First-principles data

With rev-vdW-DF2, we obtain for CrSBr in Pmmn (-0.8% uniaxial strain along [001]) a longest distance from S to its first shell of neighbours of 2.394 Å and a mean transverse strain of 0.079 %.

With PBE+D4, we obtain for LiHgB2C2 in P-3m1 (at 2 GPa) a calculated band gap of 0.00 eV.

With PBE+U, we obtain for MgNi2Al2O7 in C2/c a largest spin moment on one atom of 2.080 μB.

With DFT (PBE), we obtain for Mg2ZnPAs in P3m1 a lattice constant a of 4.117 Å, a lattice constant c of 6.654 Å, a density of 3.738 g/cm³ and a mean distance to the nearest neighbour of 2.591 Å.

With DFT-LDA, we obtain for rhombohedral ZnSnSeTe in R3m, no. 160 a calculated band gap of 0.23 eV.

With r2SCAN meta-GGA, we obtain for a sheet of CrGaS2Cl2 (on the lattice of CrGaS2Br2) (remark: doubtful) an ionization potential of 6.77 eV.

Calculations on LaLuO3 in P3m1 (at 8 GPa) with GW (G₀W₀@PBE) (remark: doubtful: the result may have an error that comes from the set-up or the analysis) yield a calculated smallest direct gap of 5.008 eV. Experimentally, LaLuO3 (perovskite, Pnma) at ambient pressure has an optical gap of 5.6 eV.

With GFN1-xTB (tight binding), we obtain for cubic Si₃Ge₅ in P4̄3m, no. 215 (biaxially strained by +1% in the (001) plane) (remark: without LO-TO splitting) a highest zone-center phonon of 321 cm-1.

With PBE+D3(BJ), we obtain for alpha-tin monoxide in P4/nmm, no. 129 (biaxially strained by +1.6% in the (001) plane) a mean in-plane stress, positive in tension of 2.482 GPa.

With DFT (PBEsol), we obtain for trigonal CdZnO₂ in P3m1, no. 156 a formation energy of -1.21 eV/atom.

Calculations on trigonal Te in P3221 (+1.6% biaxial strain in the (0001) plane) with PBEsol+D3(BJ) yield a volume of 30.5 Å³/atom. Experiment gives unstrained Te (P3121) a volume of 33.99 Å³/atom (diffraction).

Calculations on tetragonal Cd₂MgN₂ in I4/mmm, no. 139 with MACE-MPA-0 (machine-learned potential) yield a formation energy of 0.34 eV/atom.

With r2SCAN+rVV10, we obtain for ZrHf2SSe5 in P3m1 (+1% uniaxial strain along [0001], other dimensions held) an energy relative to the unstrained cell of 0.266 meV/atom and a uniaxial stress, positive in tension of 0.336 GPa.

With PBE+D3(BJ), we obtain for monoclinic WMoO₄ in Cm, no. 8 (under an applied pressure of 4.5 GPa) a lowest optical phonon at the zone centre (negative if imaginary) of 191.7 cm⁻¹, a mean electronic relative permittivity of 9.836 and a long-wavelength refractive index (mean over directions) of 3.136.

With PET-MAD-S 1.6 (machine-learned potential), we obtain for TiSiO4 in Cmmm (+0.5% biaxial strain in the (010) plane) an energy relative to the unstrained cell of 1.094 meV/atom and a mean in-plane stress, positive in tension of 3.846 GPa.

Calculations on SiGe in Amm2 (+1.2% biaxial strain in the (100) plane) with Tersoff (force field) yield an energy relative to the unstrained cell of 3.579 meV/atom and a mean in-plane stress, positive in tension of 2.199 GPa.

Calculations on triclinic In₂GaAlP₄ in P1, no. 1 (ordered, space group Cm, 54% unlike pairs) with DFT (PBE) (remark: doubtful: it includes the strain energy of another functional's geometry) yield an energy relative to the Cm order with 46% unlike pairs of -9.932 meV/atom.

With WC, we obtain for tetragonal YGaAl₂N₄ in P4̄2m, no. 111 a hole mass (harmonic mean over directions) of 1.549 m_e.

With r2SCAN meta-GGA, we obtain for monoclinic As₂Sb₂SeTe₅ in Pm, no. 6 (biaxially strained by +1% in the (001) plane) a calculated band gap of 0.17 eV.

With PBE+U, we obtain for Li2MnF5 in C2/c a largest spin moment on one atom of 3.830 μB.

Calculations on trigonal copper indium telluride in P3m1, no. 156 with DFT-LDA yield a volume of 28.6 Å³/atom. Experimentally, CuInTe2 (I-42d) has a volume of 29.33 Å³/atom (diffraction).

Calculations on monoclinic MnZnS₂ in Cm, no. 8 (under biaxial strain of +1% in the (001) plane, other dimensions fixed) with DFT (PBE) yield a mean distance to the nearest neighbour of 2.366 Å, a shortest distance from Mn to its first shell of neighbours of 2.358 Å and a longest distance from Mn to its first shell of neighbours of 2.424 Å.

With PBE+D3(BJ), we obtain for SnPtS4 in C2/m (+3% biaxial strain in the (001) plane) a lowest optical phonon at the zone centre (negative if imaginary) of 94.06 cm⁻¹.

Calculations on orthorhombic TiW in Cmmm, no. 65 (+3% axial strain in the [010] direction) with WC yield a density of states within about 0.2 eV of the Fermi level of 1.287 states/eV per atom and a mean Fermi velocity of 4.244 10⁵ m/s.

Calculations on a two-dimensional (2D) nanosheet of Sb₂Se₂Te (ε_biax = +1.5% in plane) with HSE06@PBE yield a calculated band gap of 1.12 eV.

Calculations on trigonal LuTiSeO₆ in P312, no. 149 (under an applied pressure of 4 GPa) with revPBE (remark: doubtful: the average over energy may be far from the value at the Fermi level itself, and can even change the other way) yield a density of states within about 0.2 eV of the Fermi level of 0.486 states/eV per atom.

With MACE-MPA-0 (machine-learned potential), we obtain for rhombohedral SnHfGe₂ in R3m, no. 160 (remark: without LO-TO splitting) a highest zone-center phonon of 186 cm-1.

With MACE-MPA-0+D3(BJ) (machine-learned potential), we obtain for monoclinic ScInAl₂O₆ in Cm, no. 8 (remark: without LO-TO splitting) a highest zone-center phonon of 770 cm-1.

Calculations on wurtzite indium phosphide in P6₃mc, no. 186 (biaxially strained by +1% in the (0001) plane) with DFT (PBEsol) (remark: without LO-TO splitting) yield a highest zone-center phonon of 325 cm-1. In the lab, unstrained InP (zinc blende, F-43m) shows a highest zone-centre phonon of 302 cm⁻¹ (confocal micro-Raman).

Calculations on trigonal Hf₂ZrS₆ in P3̄m1, no. 164 (+3% [112̄0]/[11̄00] shear strain) with HSE06@PBE yield a calculated band gap of 1.63 eV.

Calculations on Ti3Ta2Al11 in P4mm with DFT (PBE) yield a density of states within about 0.4 eV of the Fermi level of 0.408 states/eV per atom.

With r2SCAN+rVV10, we obtain for NbTaSTe3 in P3m1 a density of 7.484 g/cm³, a mean distance to the nearest neighbour of 2.693 Å, a lattice constant a of 3.590 Å, a lattice constant c of 13.69 Å and a mean distance from the Ta site to its 6 nearest neighbours of 2.654 Å.